{"formula": "CsGeFI2", "sg": "Pm", "xc": "optB88-vdW", "cell volume per atom [Å³/atom]": 35.6}
{"formula": "Ba2PtH6", "sg": "Cmce", "xc": "PET-MAD-S 1.6 (machine-learned potential)", "cell volume per atom [Å³/atom]": 14.4}
{"formula": "GaAlAsBi", "sg": "I2_12_12_1", "xc": "MS2", "cell volume per atom [Å³/atom]": 26.8}
{"formula": "Hf2NbTi2C5", "sg": "R3m", "case": "ε_biax = +1.5% in the (0001) plane", "xc": "PBE", "cell volume per atom [Å³/atom]": 11.6}
{"formula": "K6ZnSe4", "sg": "P6_3mc", "xc": "PBE", "cell volume per atom [Å³/atom]": 33.4}
{"formula": "Ni8SiGe3", "sg": "P-6m2", "case": "under 8 GPa", "xc": "PET-OMat-S (machine-learned potential)", "cell volume per atom [Å³/atom]": 11.2}
{"formula": "B2 AuZn", "sg": "Pm-3m", "xc": "r²SCAN", "cell volume per atom [Å³/atom]": 15.7, "lab value": "volume = 15.48 Å³/atom (diffraction)"}
{"formula": "hafnium monosilicide", "sg": "Fm-3m", "xc": "PBEsol", "cell volume per atom [Å³/atom]": 18.7, "lab value": "HfSi (Pnma): volume = 16.97 Å³/atom (diffraction)"}
{"formula": "GaAl5P3As3", "sg": "P3m1", "xc": "r²SCAN", "cell volume per atom [Å³/atom]": 21.6}
{"formula": "Ta2VN3", "sg": "R32", "xc": "rev-vdW-DF2", "cell volume per atom [Å³/atom]": 10.1}
{"formula": "Pt3NiGeSi3", "sg": "Pm", "case": "+1% uniaxial strain along [100]", "xc": "MACE-MPA-0 (machine-learned potential)", "cell volume per atom [Å³/atom]": 14.9}
{"formula": "Zr2Ge2SO", "sg": "P4mm", "xc": "MACE-MPA-0 (machine-learned potential)", "cell volume per atom [Å³/atom]": 16.2}